Calculated properties

1. alpha-lithium gallium oxide: DFT (PBEsol) min. optical phonon freq. at Γ (imag. as negative) 218.0 1/cm, direction-averaged optical dielectric constant 3.735, long-wavelength refractive index n∞ averaged over polarisation directions 1.933, birefringence (ne − no) -0.156; vs observed: LiGaO2 (Pna21): electronic permittivity = 3.05 (along a), refractive index = 1.6925 (single crystal, at 2800 nm, least principal value)
2. copper(II) oxide (#131), uniaxially strained by -2% along [110]: AM05 min. optical phonon freq. at Γ (imag. as negative) 161.5 1/cm
3. titanium orthosilicate (#65), +1.5% equibiaxial strain in (010), other strain components zero: rigid-ion Morse (force field) min. optical phonon freq. at Γ (imag. as negative) -124.7 1/cm
4. YSc₂Ga₂N₅ (yttrium scandium gallium nitride) (#166): PET-MAD-S 1.6 (machine-learned potential) min. optical phonon freq. at Γ (imag. as negative) 80.28 1/cm
5. Ta₂CS (#166), -3.6% isotropic strain within the (10-10) plane: PET-OMAD-S (machine-learned potential) min. optical phonon freq. at Γ (imag. as negative) 145.8 1/cm
6. Ba2F2ClI (P4mm), -0.5% uniaxial strain along [110]: DFT (PBEsol) min. optical phonon freq. at Γ (imag. as negative) 61.23 1/cm, direction-averaged optical dielectric constant 3.366
7. Li₃NbS₄ (lithium niobium sulfide) (#215), +1.5% isotropic strain within the (001) plane: DFT (PBEsol) min. optical phonon freq. at Γ (imag. as negative) 87.40 1/cm
8. MgCaSeTe (#160): DFT (PBE) min. optical phonon freq. at Γ (imag. as negative) 88.24 1/cm
9. WSiC₂ (#186): DFT (PBE) min. optical phonon freq. at Γ (imag. as negative) 59.92 1/cm
10. Sc-Ru-Pd compound ScRuPd (#74): MACE-MPA-0 (machine-learned potential) min. optical phonon freq. at Γ (imag. as negative) -42.79 1/cm
11. cubic perovskite potassium trifluorozincate (#221), uniaxially strained by -2.4% along [001]: DFT (PBE) min. optical phonon freq. at Γ (imag. as negative) 115.2 1/cm, direction-averaged optical dielectric constant 2.377, long-wavelength refractive index n∞ averaged over polarisation directions 1.542, birefringence (ne − no) -0.002; vs observed: unstrained KZnF3 (Pm-3m): electronic permittivity = 2.17 (single crystal, infrared reflectivity at room temperature), refractive index = 1.53 (at 589 nm)
12. tantalum(V) oxide (#65), -0.8% isotropic strain within the (001) plane: PET-OMAD-S (machine-learned potential) min. optical phonon freq. at Γ (imag. as negative) -27.58 1/cm
13. indium(III) arsenide, applied [001]–[110] shear of +2.25%: PET-OMat-S (machine-learned potential) min. optical phonon freq. at Γ (imag. as negative) 197.1 1/cm
14. CuZnSn2O6 (R3): SevenNet-l3i5 (machine-learned potential) min. optical phonon freq. at Γ (imag. as negative) 98.52 1/cm
15. ordered AlTe₀.₅Se₀.₅ (#160): optB88-vdW min. optical phonon freq. at Γ (imag. as negative) 61.40 1/cm
16. wurtzite ZnO (P63mc), +1.5% biaxial strain in the (0001) plane: DFT (PBEsol) min. optical phonon freq. at Γ (imag. as negative) 91.48 1/cm
17. TaW₂Si₆ (tantalum tungsten silicide) (#21): PET-OMat-S (machine-learned potential) min. optical phonon freq. at Γ (imag. as negative) 135.3 1/cm
18. Ti (P6/mmm), -0.8% biaxial strain in the (11-20) plane: DFT-LDA min. optical phonon freq. at Γ (imag. as negative) 140.8 1/cm
19. Co-Cu-Al compound CoCuAl₂ (#123), at 2 GPa: SevenNet-l3i5 (machine-learned potential) (remark: doubtful: it relaxed to a cell whose proportions differ from the given one's by over 8%) min. optical phonon freq. at Γ (imag. as negative) 126.5 1/cm
20. Li-Pd-Ag compound Li₂PdAg (#225): DFT-LDA min. optical phonon freq. at Γ (imag. as negative) 128.6 1/cm
21. ordered In₀.₅Ga₀.₂₅Al₀.₂₅N (#4): GFN1-xTB (tight binding) min. optical phonon freq. at Γ (imag. as negative) 69.22 1/cm
22. manganese diiodide, two-dimensional crystal: PBEsol+U min. optical phonon freq. at Γ (imag. as negative) 65.92 1/cm
23. indium(II) telluride, two-dimensional crystal, biaxial in-plane strain ε = +2%: DFT-LDA min. optical phonon freq. at Γ (imag. as negative) 31.50 1/cm
24. ordered Mg₀.₅Cd₀.₅F₂ (#65), +3% isotropic strain within the (010) plane: DFT (PBEsol) (remark: doubtful) min. optical phonon freq. at Γ (imag. as negative) 78.92 1/cm